Simulation summary

* Hf2ZrCo (space group Cmc21): r2SCAN meta-GGA mass per unit volume 10.91 g/cm3, average nearest-neighbor distance 2.562 Å, a 3.197 Å, length of lattice vector b 10.73 Å, c 9.001 Å, Zr–neighbour distance averaged over the 2 closest atoms 2.555 Å
* Mn2Co4Au2N (space group I4/mmm, no. 139): DFT-LDA density of electronic states g(E) within roughly 0.4 eV on either side of the Fermi level 1.002 states/eV per atom, DOS spin polarization near E_F -9.14 %, largest local magnetic moment (spin contribution) 2.657 Bohr magnetons
* Mn4AlC2As (space group P-6m2): HSE06 hybrid DFT (remark: doubtful: it includes the strain energy of another functional's geometry) ΔE_f 0.30 eV/atom
* TmCrO4 (space group I41/amd): PET-OMat-S (machine-learned potential) V/N 13.1 Å3/atom; vs experiment: volume = 12.74 Å³/atom (diffraction)
* IrGe4 (space group P3_121, no. 152), Y_Ir defect, 1 out of 6: HSE06 hybrid DFT density of electronic states g(E) within roughly 0.4 eV on either side of the Fermi level 0.239 states/eV per atom
* CdZn4S3Se2 (space group I-4m2, no. 119): GGA-PBEsol (remark: without LO-TO splitting) highest optical phonon frequency at Γ 315 cm^-1
* MgInBi (space group F-43m, no. 216), neutral In_i defect, 24 atoms per supercell, pure elements as reference: r2SCAN meta-GGA (remark: doubtful) defect formation enthalpy ΔH_f 1.09 eV
* gamma2-Mn5Al8 (space group R3m), Mg substituting for Al (next to 9 Al and 3 Mn), 1 in 16: r2SCAN meta-GGA density of electronic states g(E) within roughly 0.4 eV on either side of the Fermi level 0.476 states/eV per atom, DOS spin polarization near E_F -28.72 %, net magnetic moment of the simulation cell (spin only) 29.35 Bohr magnetons, largest local magnetic moment (spin contribution) 3.488 Bohr magnetons